Simulation summary

crystal  symmetry  case  measured  theory  remark  result
TiO2  P3221  -  TiO2 (rutile, P42/mnm): highest zone-centre phonon = 826 cm⁻¹ (Raman)  r²SCAN  without LO-TO splitting  highest optical phonon frequency at Γ 989 1/cm
LiNi<sub>6</sub>P<sub>4</sub> (lithium nickel phosphide)  #187  -  -  GGA-PBE  -  density ρ 6.147 g/cm³; mean distance to the closest neighbouring atom 2.286 Å; cell parameter a 6.651 Å; unit-cell parameter c 3.406 Å; average distance from the Ni site to the atoms in its nearest-neighbour shell 2.446 Å
Sc<sub>3</sub>InN<sub>4</sub> (scandium indium nitride)  #12  biaxially strained by -0.5% in the (001) plane  -  revPBE  -  calculated band gap 1.04 eV
NiSi2  Fm-3m  +0.75% shear strain between [001] and [110]  -  GFN1-xTB (tight binding)  without LO-TO splitting  highest optical phonon frequency at Γ 189 1/cm
AsSbSTe<sub>2</sub>  -  two-dimensional (2D) nanosheet, in-plane strain: +1.6%, biaxial  -  HSE06+D3(BJ)  doubtful  CBM depth below vacuum 4.90 eV
zinc-blende SiGe  F-43m  -  -  GW (G0W0@PBE)  -  calculated E<sub>g</sub> (direct) 2.549 eV
GeSi7C7Sn  P3m1  +0.5% uniaxial strain along [0001]  -  GGA-PBEsol  -  mean atomic volume 12.0 Å3/atom
YNbO<sub>4</sub> (yttrium niobium oxide)  #2  -  YNbO4 (C2/c): density = 5.52 g/cm³  GGA-PBEsol  -  density ρ 5.587 g/cm³; mean distance to the closest neighbouring atom 1.981 Å; cell parameter a 5.256 Å; unit-cell edge length b 7.421 Å; unit-cell parameter c 7.558 Å; smallest separation between any niobium atom and another atom 1.895 Å
SiSn  #44  biaxially strained by +2.4% in the (001) plane  -  HSEsol  -  calculated band gap 0.18 eV
Ba<sub>3</sub>TaTi<sub>2</sub>O<sub>9</sub> (barium tantalum titanium oxide)  #123  under uniaxial strain of -1.5% in the [100] direction  -  revPBE  doubtful  degree of spin polarisation around E<sub>F</sub> 13.17 %
CaZn<sub>2</sub>P<sub>2</sub> (calcium zinc phosphide)  #164  biaxially strained by +2% in the (0001) plane  -  SCAN  -  calculated band gap 1.02 eV
ZrTa2IrCo8  Cm  -  -  PET-OMat-S (machine-learned potential)  -  K<sub>0</sub> 212 GPa
ZrPtSi (zirconium platinum silicide)  #93  +1% axial strain along [100] at fixed cross-section  -  GGA-PBEsol  -  DOS within ~0.4 eV of E<sub>F</sub> 0.691 states/eV per atom; strain energy 0.919 meV per atom; applied uniaxial stress (σ > 0 for tension) 1.856 GPa
HfNbO4  Cmmm  -  -  AM05  doubtful: it includes the strain energy of another functional's geometry  ΔE relative to R-3m -70.11 meV per atom
Cu  -  -  volume = 11.79 Å³/atom (293 K, diffraction)  GFN1-xTB (tight binding)  -  mean atomic volume 14.0 Å3/atom
ScY2Zn8In  Pmm2  -  -  PET-MAD-S 1.6 (machine-learned potential)  without LO-TO splitting  highest optical phonon frequency at Γ 235 1/cm
α-BiB<sub>3</sub>O<sub>6</sub>  #5  biaxially strained by +1.5% in the (100) plane  BiB3O6 (monoclinic, C2): a = 7.116, b = 4.993, c = 6.508 Å (crystal structure from earlier work, on the paper's own axes); unstrained BiB3O6 (C2): density = 4.896 g/cm³  GGA-PBE  -  cell parameter a 6.805 Å; unit-cell parameter c 6.797 Å; density ρ 4.420 g/cm³; mean distance to the closest neighbouring atom 1.458 Å; minimum first-shell distance around B 1.344 Å; longest B bond length in the first coordination shell 1.508 Å
HfTa<sub>2</sub>WC<sub>4</sub> (hafnium tantalum tungsten carbide)  #160  -  -  AM05  -  DOS within ~0.4 eV of E<sub>F</sub> 0.309 states/eV per atom
Ga<sub>4</sub>AlP<sub>5</sub> (gallium aluminum phosphide)  #8  biaxially strained by +1% in the (001) plane  -  GGA-PBE  doubtful  effective mass of electrons 0.29 mₑ
NiBe3  Pm-3m  -  -  GGA-PBEsol  -  DOS within ~0.2 eV of E<sub>F</sub> 0.316 states/eV per atom; average Fermi velocity 8.274 10⁵ m/s; isotropic shear modulus μ (Hill approximation) 76.50 GPa; Young's modulus E in the Hill approximation 197.9 GPa; stiffness matrix element C11 189.4 GPa; stiffness matrix element C12 144.8 GPa
AlB2-type HfB2  P6/mmm  -1.6% uniaxial strain along [0001]  -  GGA-PBEsol  without LO-TO splitting  highest optical phonon frequency at Γ 807 1/cm
Mg<sub>2</sub>GeSiO<sub>6</sub>  #146  biaxially strained by -3.6% in the (0001) plane  -  MACE-MPA-0+D3(BJ) (machine-learned potential)  -  strain energy 38.58 meV per atom; average of the two in-plane principal stresses (tension taken as positive) -19.33 GPa
LiAsSe<sub>2</sub>  #123  -  LiAsSe2 (Cc): volume = 21.74 Å³/atom (100 K, diffraction)  PBE+D3  -  mean atomic volume 19.6 Å3/atom
Pt2Si  I4/mmm  +0.5% uniaxial strain along [001]  -  GGA-PBE  -  average transverse strain -0.150 %